Measurements on GeSe2 (amorphous) find a density of 4.22 g/cm³.
Task: estimate the DFT (PBEsol) result for germanium(IV) selenide in P3121.
Answer: mass density 4.885 g/cc, average nearest-neighbor distance ⟨dNN⟩ 2.389 Å, lattice parameter a 6.072 Å, unit-cell parameter c 7.365 Å and mean nearest-neighbour (NN) distance of germanium for a coordination number of 4 2.392 Å

Task: estimate the DFT-LDA result for Ga3AlN2As2 in Cmm2.
Answer: mass density 5.433 g/cc, average nearest-neighbor distance ⟨dNN⟩ 2.084 Å, lattice parameter a 7.060 Å, lattice parameter b 7.116 Å, unit-cell parameter c 5.038 Å and mean nearest-neighbour (NN) distance of arsenic for a coordination number of 4 2.353 Å

Task: estimate the DFT (PBEsol) result for CoAu3 in Pm-3m (remark: not the ground state).
Answer: mass density 17.33 g/cc, average nearest-neighbor distance ⟨dNN⟩ 2.803 Å, lattice parameter a 3.964 Å, mean nearest-neighbour (NN) distance of gold for a coordination number of 12 2.803 Å and mean nearest-neighbour (NN) distance of cobalt for a coordination number of 12 2.803 Å

Q: What does DFT (PBE) give for AgSb (silver antimonide) in P4/mmm?
A: The mass density is 8.315 g/cc, the average nearest-neighbor distance ⟨dNN⟩ is 3.159 Å, the mean nearest-neighbour (NN) distance of silver for a coordination number of 12 is 3.191 Å and the mean nearest-neighbour (NN) distance of antimony for a coordination number of 12 is 3.191 Å.

Task: estimate the r2SCAN meta-GGA result for HfZr2W3N6 in P3.
Answer: mass density 11.82 g/cc, average nearest-neighbor distance ⟨dNN⟩ 2.098 Å, lattice parameter a 5.257 Å, unit-cell parameter c 5.849 Å, mean nearest-neighbour (NN) distance of hafnium for a coordination number of 3 2.200 Å and mean nearest-neighbour (NN) distance of zirconium for a coordination number of 3 2.176 Å

Task: estimate the DFT (PBEsol) result for the Ti-Pt-Sn-Pb compound Ti4Pt4Sn3Pb in P-43m.
Answer: mass density 10.80 g/cc, average nearest-neighbor distance ⟨dNN⟩ 2.662 Å, lattice parameter a 6.180 Å, mean nearest-neighbour (NN) distance of tin for a coordination number of 4 2.662 Å and mean nearest-neighbour (NN) distance of lead for a coordination number of 4 2.718 Å

Q: What does r2SCAN meta-GGA give for GaB5Sb3As3 in Cm?
A: The mass density is 5.718 g/cc, the average nearest-neighbor distance ⟨dNN⟩ is 2.168 Å, the lattice parameter a is 13.73 Å, the lattice parameter b is 3.617 Å, the unit-cell parameter c is 8.692 Å and the conventional-cell β is 106.2 °.

In experiments on TaCl4 (C2/m), the density is 4.35 g/cm³ (monoclinic) and a = 11.898, b = 6.775, c = 8.145 Å (diffraction cell quoted from ICSD 402406, on the paper's own axes).
Task: estimate the PBE+D3(BJ) result for tantalum(IV) chloride in C2/m.
Answer: mass density 4.435 g/cc, average nearest-neighbor distance ⟨dNN⟩ 2.378 Å, lattice parameter a 11.73 Å, lattice parameter b 6.762 Å, unit-cell parameter c 8.167 Å and conventional-cell β 131.7 °